Calculated properties

Formula; Space group; Case; Method; Remark; Result; experiment
PdNi2Ga; P4/mmm; (110) plane strained biaxially by -0.8%; AM05; -; "density of states within about 0.2 eV of the Fermi level 0.960 states/eV per atom; mean Fermi velocity 2.518 10⁵ m/s; spin polarisation near the Fermi level -35.78 %; largest spin moment on one atom 0.310 μB; energy relative to the unstrained cell 1.851 meV/atom; mean in-plane stress, positive in tension -2.741 GPa"; -
TiCrRu4Ir2; Cmmm; -; LDA; doubtful: it includes the strain energy of another functional's geometry; energy of mixing from TiCrIr6 and TiCrRu6 in the P4/mmm structure -35.63 meV/atom; -
In5B2Sb3As4; R3m; -; r2SCAN+SOC; doubtful: it includes the strain energy of another functional's geometry; formation energy 0.06 eV/atom; -
Be2CdHgTe4; I-4; -; MACE-MPA-0+D3(BJ) (machine-learned potential); -; formation energy -0.24 eV/atom; -
Tl2MnSnS4; I-42m; -; HSE06; -; largest spin moment on one atom 4.470 μB; -
TaNbW2; Fm-3m; -; r2SCAN; without LO-TO splitting; highest zone-center phonon frequency 233 cm-1; -
PtTlF6; C2/m; -; r2SCAN+rVV10; without LO-TO splitting; highest zone-center phonon frequency 598 cm-1; -
Rb2InLaI6; R3; at 1 GPa; PBEsol; -; lowest optical phonon at the zone centre (negative if imaginary) 25.79 cm⁻¹; -
NaCa2SbO; P4/mmm; on the lattice of NaCa2AsO; SOGGA; -; calculated band gap 0.28 eV; -
Ba4CaSe5; I4/mmm; -; LMBJ; doubtful; mean electron effective mass 0.52 m_e; -
Mg3HfTi2N6; C2/m; -; PBEsol; without LO-TO splitting; highest zone-center phonon frequency 691 cm-1; -
In4P2AsSb; P-42m; -; r2SCAN; -; "lattice constant a 6.115 Å; lattice constant c 6.128 Å; density 5.203 g/cm³; mean distance to the nearest neighbour 2.623 Å"; -
InPdCu2Sn8; I4/mmm; -; PBEsol; -; "density of states within about 0.4 eV of the Fermi level 0.461 states/eV per atom; elastic constant C11 82.07 GPa; elastic constant C12 58.94 GPa; elastic constant C13 56.51 GPa; elastic constant C33 93.49 GPa; elastic constant C44 -1.96 GPa"; -
Ag2Cu3Ge; R-3m; -; HSE06; -; calculated band gap 0.00 eV; -
Ba2TiSnSe6; Fm-3m; -; r2SCAN; -; volume 27.9 Å³/atom; -
Sc2Se2Te; Immm; -; PET-OMAD-S (machine-learned potential); -; volume 25.7 Å³/atom; -
Cd4STe3; I-42m; -; HSE06; -; "elastic constant C33 55.93 GPa; elastic constant C44 21.83 GPa; highest zone-centre vibration of the computed cell 248.6 cm⁻¹; Poisson's ratio (Hill average) 0.340; longitudinal speed of sound in a polycrystal 3.422 km/s; transverse speed of sound in a polycrystal 1.684 km/s"; -
Al3InPAsSb2; Cm; -; MACE-MPA-0 (machine-learned potential); -; bulk modulus 59 GPa; -
ScZrAu6; P4/mmm; -; PET-OMat-S (machine-learned potential); -; volume 18.9 Å³/atom; -
Rb2Ag2ThO4; C2/m; -; mBEEF; -; calculated smallest direct gap 2.863 eV; -
Cu3Rh2Pt; P3m1; -; HSE06; -; formation energy 0.01 eV/atom; -
Al5PBi2Sb2; Imm2; -; PET-OMat-S (machine-learned potential); -; lowest optical phonon at the zone centre (negative if imaginary) 39.94 cm⁻¹; -
PbZn4SeTe4; I4/mmm; -; rev-vdW-DF2; -; density of states within about 0.2 eV of the Fermi level 0.438 states/eV per atom; -
Ca4Bi6O13; Amm2; -; PBEsol; without LO-TO splitting; highest zone-center phonon frequency 627 cm-1; -
SrPb2Bi; P4/mmm; (110) plane strained biaxially by +0.8%; PBEsol; doubtful; density of states within about 0.2 eV of the Fermi level 0.564 states/eV per atom; -
ZrPtGa; P6_3/mmc; +1.5% uniaxial deformation along [11-20]; HSE06; -; volume 17.2 Å³/atom; -
LaGaSe2; R-3m; -; WC; without LO-TO splitting; highest zone-center phonon frequency 162 cm-1; -
RbCN; Pmmn; -; r2SCAN; -; formation energy -0.42 eV/atom; RbCN (Fm-3m): formation enthalpy = -117 kJ/mol, or -0.404 eV/atom (298.15 K)
BaCd2N2; P-3m1; -; r2SCAN; without LO-TO splitting; highest zone-center phonon frequency 367 cm-1; -
Ca3GeO; Imma; (001) plane strained biaxially by +0.75%; HSE03; -; calculated band gap 0.47 eV; unstrained Ca3GeO (Imma): band gap = 0.8 eV (powder, diffuse reflectance)
Mg2CdZnSe2S2; C2; -; r2SCAN+D3(BJ); -; mean electron effective mass 0.20 m_e; -
YScCu4; C2/m; -; HSE06; -; density of states within about 0.2 eV of the Fermi level 0.335 states/eV per atom; -